Task: estimate the DFT (r2SCAN) result for SrAu2Si2 in I4/mmm.
Answer: lattice constant a 4.428 Å and c lattice constant 10.123 Å
In experiments on it, a = 4.37, c = 10.14 Å (single crystal, single-crystal X-ray diffraction).

Task: estimate the r²SCAN+rVV10 result for a rutile cell of 8 TiO2 formula units with 2 Ti replaced with Al and 1 O atom removed (lowest-energy config. found, fully strained (100) epi film on RuO2, SG P1, ideal rutile a, b, c axes) (remark: not checked against measurements; functionals give different space groups).
Answer: lattice constant a 4.457 Å, lattice parameter b 4.467 Å, c lattice parameter 3.106 Å, volume per formula unit 30.90 Å3 and maximum angular distortion of the unit cell from 90° 1.7 degrees

Task: estimate the DFT (PBEsol) result for h-BN-like GaN with 16.7% La substitution on the cation sublattice, layers constrained to be planar (ε_xx = ε_yy = +1% referred to the wurtzite phase's (0001) plane, one SQS realization, Ga40La8N48) (remark: not checked against measurements).
Answer: a 3.349 Å and c-axis lattice constant 5.307 Å

Task: estimate the DFT (LDA) result for cubic (zinc blende) Al0.67Sc0.33N with 2.08% cation substitution by Ti and 2.08% anion substitution by C (0 GPa, Al31Sc16TiCN47 quasirandom supercell, single configuration) (remark: not checked against measurements).
Answer: a 4.503 Å